DFT results

- hexagonal Mg3La3Ir2Au in P-62m, (10-10)-oriented surface, film thickness 6.5 Å: HSE06 hybrid DFT (remark: doubtful: it includes the strain energy of another functional's geometry) E_surf 0.97 J m⁻²
- monoclinic In5Sn2Bi5 in C2/m, point defect Mg_Bi (12-fold site), 1 in every 15 substituted: HSE06 hybrid DFT (remark: doubtful: it relaxed to a cell whose proportions differ from the given one's by over 8%) substitution energy -0.16 eV
- Pd2Te3 in R-3m, (11-20) surface, 8.1 Å film: GGA-PBEsol E_surf 0.73 J m⁻²
- orthorhombic BaScAuS3 in Cmcm, point defect S_i^0, 36-atom simulation cell: HSE06 hybrid DFT calculated width of the largest electronic gap close to E_F 2.175 eV, calculated gap between the highest occupied and lowest unoccupied levels 2.175 eV
- orthorhombic Bi2Se2Te in Immm: GGA-PBEsol atomic volume 33.3 Å³/atom; vs lab value: Bi2Se2Te (R-3m): volume = 29.43 Å³/atom (diffraction)
- orthorhombic BiInSe3 in Pnma, (100)-oriented surface, film thickness 9.8 Å: HSE06 hybrid DFT calculated E_gap 1.44 eV; vs lab value: BiInSe3 (alloy, R-3m): band gap = 0.85 eV (film, optical)
- trigonal Ga4NP2As in P3m1, point defect Vac_As^0, 32-atom cell, chemical potentials of the pure elements: r2SCAN+D3(BJ)-ATM defect formation enthalpy ΔH_f 2.77 eV
- monoclinic TlNbOF4 in C2, (100)-oriented surface, film thickness 9.3 Å: GGA-PBEsol mean nearest-neighbour (NN) spacing 1.974 Å, slab thickness d between the centres of the outermost atoms 8.054 Å, minimum distance between any two atoms 1.781 Å
- TiIrAu, (100)-oriented film, roughly 13 angstroms thick, using the ordered phase's crystallographic axes: HSE06 hybrid DFT work function Φ 4.69 eV
- delafossite PdCoO2 in R-3m, point defect Ru_Pd, 1 in every 7 substituted: GGA-PBEsol (remark: doubtful: differences from other cells or methods may come from unequal k-meshes, smearings or other settings) largest local spin magnetic moment μ_spin 0.525 Bohr magnetons
- BaMgAu, (101)-oriented film, thickness ≈ 12 Å, indices referred to the ordered cell, Si substituted for the outermost Au: HSE06 hybrid DFT density of states within about 0.2 eV of the Fermi energy 0.544 states/eV per atom
- VCoNi2Si5 in Imm2, (010) surface, 7.6 Å film: HSE06 hybrid DFT work function Φ 4.73 eV
- Cu6SnO8 in Fm-3m, neutral Sn interstitial, 30-atom cell: r2SCAN meta-GGA maximum host-atom displacement 0.044 Å
- trigonal BaY2S3 in P-3m1, (10-10)-oriented surface, film thickness 6.9 Å: GGA-PBEsol work function Φ 3.72 eV
- Ru5Rh, (100) film, about 12 Å thick ({10-11} on the underlying hexagonal axes), with Ag for the outermost Ru: HSE06 hybrid DFT density of states within about 0.2 eV of the Fermi energy 0.806 states/eV per atom
- rhombohedral MnNiSTe in R3m, point defect Mn_Te^0, 28-atom simulation cell: optPBE-vdW density of states within about 0.4 eV of the Fermi energy 0.562 states/eV per atom, spin polarization around the Fermi energy 41.75 %, net spin magnetisation per cell 29.75 Bohr magnetons, largest local spin magnetic moment μ_spin 4.072 Bohr magnetons
- tetragonal PtNi3 in I4/mmm, (100)-oriented surface, film thickness 3.6 Å: HSEsol (remark: doubtful: it includes the strain energy of another functional's geometry) E_surf 2.00 J m⁻²
- monoclinic Cu3O2F2 in P2_1/c, (010)-oriented surface, film thickness 6.0 Å: WC density of states within about 0.2 eV of the Fermi energy 0.469 states/eV per atom, spin polarization around the Fermi energy -39.48 %, largest local spin magnetic moment μ_spin 0.483 Bohr magnetons
- monoclinic Ba2OsHO6 in Cm, point defect K_Ba, 1 in every 10 substituted: r2SCAN meta-GGA (remark: not the ground state) length of lattice vector a 7.987 Å, lattice parameter b 9.026 Å, cell length c 5.486 Å, average distance from the impurity site to the 10 nearest atoms 2.919 Å, ΔV/V (per-atom volumes) -0.026 %
- PdCuAl2 in Fm-3m: MACE-MPA-0 (machine-learned potential) atomic volume 13.8 Å³/atom
- monoclinic Ta9Nb2 in C2/m: GGA-PBEsol atomic volume 17.6 Å³/atom
- tetragonal Sc4ZrZn in P4/mmm: GGA-PBEsol density of states within about 0.2 eV of the Fermi energy 1.331 states/eV per atom, isotropic shear modulus μ (Hill approximation) 37.40 GPa, VRH Young's modulus 94.55 GPa, stiffness matrix element C11 113.3 GPa, stiffness matrix element C12 31.09 GPa, stiffness matrix element C13 54.25 GPa
- BeV2O6 in C2, neutral O vacancy (site 1 of 3), 36-atom cell: r2SCAN+D3(BJ)-ATM net spin magnetisation per cell 2 Bohr magnetons
- hexagonal ordered MoS0.5Te1.5 in P-6m2, point defect Vac_Mo^0 (site 2 of 3), 36-atom cell, chemical potentials of the pure elements: DFT-LDA (remark: doubtful: it includes the strain energy of another functional's geometry) defect formation enthalpy ΔH_f 3.18 eV
- Ca2MgAsSb in Cmc21, (100) surface, 6.6 Å film: r2SCAN+D3(BJ) E_surf 1.07 J m⁻²
- BaLa2O4 in Fd-3m, Hf substituting for La, 1 in 8: GGA-PBEsol length of lattice vector a 10.29 Å, average distance from the impurity site to the 6 nearest atoms 2.125 Å, ΔV/V (per-atom volumes) -3.170 %
- cubic ReSTe in F-43m, point defect Ge_Re, 1 in every 16 substituted: SevenNet-0 (machine-learned potential) substitution energy 1.14 eV
- Cu2ZnSiS2Te2 in C2, As substituting for S, 1 in 8: DFT-LDA (remark: doubtful: it includes the strain energy of another functional's geometry) substitution energy 1.48 eV
- cubic ZrAu2Ga in Fm-3m, (110)-oriented surface, film thickness 9.3 Å: SevenNet-0 (machine-learned potential) E_surf 0.73 J m⁻²
- MoSeTe, point defect P_Te in a sheet, 1 in every 12 substituted: GGA-PBEsol (remark: doubtful) CBM depth below vacuum 4.88 eV
- orthorhombic Ta4Cr3 in Cmmm: HISS density of states within about 0.4 eV of the Fermi energy 0.520 states/eV per atom
- monoclinic Ga6P5As in P2, point defect As_P^0 (site 2 of 3), 24-atom cell, chemical potentials of the pure elements: DFT-LDA defect formation enthalpy ΔH_f 0.20 eV